Simulation summary

[r2SCAN+rVV10] monoclinic Ba1 Mn1 O1 S1 (P21/m, #11), at the lattice parameters of BaCoSO: total magnetic moment per atom = 0.00 μB per atom
[r2SCAN meta-GGA] tetragonal Cu1 Nb1 Ru1 (I4mm, #107): electrical resistivity at 300 K = 61.0 μΩ·cm
[vdW-DF3-opt2] tetragonal NbAs (niobium arsenide) (I41md, #109): V/N = 17.4 A^3/atom [experiment: volume 17.39 Å³/atom (diffraction)]
[HSE06 hybrid DFT] monoclinic Cu2 Hf1 Na2 Te4 (C2/m, #12): V/N = 26.0 A^3/atom
[DFT (PBEsol)] phenacite-type germanium nitride, ε_biax = -2% in the (10-10) plane: V/N = 12.1 A^3/atom
[HSE06 hybrid DFT] SrCaY2Au4Zn4 (C2/m): ΔHf = -0.63 eV atom⁻¹
[r2SCAN meta-GGA] orthorhombic Cl1 O2 Sb1 Sr1 (Cmcm, #63): electron effective mass = 0.73 m₀
[r2SCAN+rVV10] Ti3S2Te4 (P3m1), at 6 GPa: lowest zone-center optical phonon frequency (negative if imaginary) = 35.40 cm⁻¹
[MS0] tetragonal Zr2Si (dizirconium silicide) (I4/mcm, #140): electronic density of states near the Fermi level (within about 0.2 eV) = 0.497 states/eV per atom
[HSE06 hybrid DFT] tetragonal Al1 In1 La2 O2 Sr4 (I4/mmm, #139): V/N = 27.0 A^3/atom
[r2SCAN meta-GGA] tetragonal Al1 Pd2 Ta1 (P4/mmm, #123): electronic density of states near the Fermi level (within about 0.4 eV) = 0.572 states/eV per atom, maximum zone-centre phonon frequency ω_max of the modelled cell = 335.4 cm⁻¹
[optPBE-vdW] AuAgBi4 (P4/mmm): V/N = 30.0 A^3/atom
[SevenNet-0 (machine-learned potential)] Fe4TiSi3 (P4/mmm): lowest zone-center optical phonon frequency (negative if imaginary) = 133.4 cm⁻¹
[DFT (PBEsol)] rhombohedral La2 P1 Se1 (R-3m, #166) (remark: without LO-TO splitting): ω_max(Γ) = 266 cm⁻¹
[DFT (PBEsol)] triclinic As2 Ga7 N3 Sb2 (P1, #1): ΔHf = -0.12 eV atom⁻¹
[DFT-LDA] hexagonal Se1 Te2 (P63mc, #186), uniaxial strain ε = +3% along [1-100] (remark: without LO-TO splitting): ω_max(Γ) = 191 cm⁻¹